Within HSE06, SrCe2PN5 (space group I4/mcm) is found to have a calculated least direct gap of 1.63 eV and a calculated band gap with spin-orbit coupling of 1.44 eV.
Within r²SCAN, K6H3ClF2 (space group C2/m) is found to have a calculated least direct gap of 4.27 eV.
Pb3VCl8 (space group C222) was studied in HSE06, where its calculated least direct gap equals 2.58 eV and its calculated band gap with spin-orbit coupling equals 1.79 eV.
CsK2WF6 (space group P2_1/c) was studied in HSE06, where its calculated least direct gap equals 2.71 eV.
Within r²SCAN, CsOsF6 (space group R-3) is found to have a calculated least direct gap of 2.28 eV and a calculated band gap with spin-orbit coupling of 1.83 eV.
barium tetrafluorostannate (BaSnF4) (space group R-3m) was studied in HSE06, where its calculated least direct gap equals 5.12 eV, its calculated band gap with spin-orbit coupling equals 4.85 eV and its calculated least direct gap with spin-orbit coupling equals 5.08 eV.
AsS5F (space group P1) was studied in HSE06, where its calculated least direct gap equals 2.20 eV and its calculated band gap with spin-orbit coupling equals 1.89 eV.
Mg3CrH8 (space group P2_12_12_1) was studied in HSE06, where its calculated least direct gap equals 3.32 eV and its calculated band gap with spin-orbit coupling equals 3.28 eV.
ZnMnSe2 (space group R3m) was studied in HSE06, where its calculated least direct gap equals 2.45 eV.
CuPtO2 (space group Pmna) was studied in HSE06, where its calculated least direct gap equals 2.85 eV and its calculated band gap with spin-orbit coupling equals 2.37 eV.
Within HSE06, K2Zn2BiSb (space group P-6m2) is found to have a calculated least direct gap of 0.40 eV, a calculated band gap with spin-orbit coupling of 0.11 eV and a calculated least direct gap with spin-orbit coupling of 0.11 eV.
CsCeF5 (space group P2_1/c) was studied in HSE06, where its calculated least direct gap equals 4.53 eV and its calculated band gap with spin-orbit coupling equals 4.39 eV.
K3AgSn3Se8 (space group P4/nbm) was studied in HSE06, where its calculated least direct gap equals 2.08 eV, its calculated band gap with spin-orbit coupling equals 1.97 eV and its calculated least direct gap with spin-orbit coupling equals 1.98 eV. Measurements on it find a band gap of 1.8 eV.
Within r²SCAN, ScAm2TaO6 (space group P21/c) is found to have a calculated least direct gap of 0.44 eV and a calculated band gap with spin-orbit coupling of 0.00 eV.
Within HSE06, Sr2Cu(HSeO3)2(SeO3)2 (space group P-1) is found to have a calculated least direct gap of 4.17 eV.
Cs2RbK3Br6 (space group C2/m) was studied in r2SCAN+rVV10, where its calculated least direct gap equals 4.88 eV.
Within HSE06, NaLiMnO3 (space group C2/m) is found to have a calculated least direct gap of 3.78 eV.
SbO(AsO4) (space group C2/c) was studied in HSE06, where its calculated least direct gap equals 4.00 eV, its calculated band gap with spin-orbit coupling equals 4.00 eV and its calculated least direct gap with spin-orbit coupling equals 4.00 eV.
Within HSE06, K2TlScBr6 (space group R3) is found to have a calculated least direct gap of 4.07 eV, a calculated band gap with spin-orbit coupling of 3.86 eV and a calculated least direct gap with spin-orbit coupling of 3.93 eV.
Ca2LuTaO6 (space group P2_1/c) was studied in HSE06, where its calculated least direct gap equals 5.68 eV, its calculated band gap with spin-orbit coupling equals 5.59 eV and its calculated least direct gap with spin-orbit coupling equals 5.59 eV.
Within HSE06, NaGdTiO4 (space group P4/nmm) is found to have a calculated least direct gap of 4.24 eV.
LaUPu2O8 (space group Pmmm) was studied in HSE06, where its calculated least direct gap equals 1.64 eV.
Within HSE06, NaEuGeO4 (space group Pnma) is found to have a calculated least direct gap of 3.55 eV.
ZrVS4 (space group C2/m) was studied in HSE06, where its calculated least direct gap equals 0.67 eV.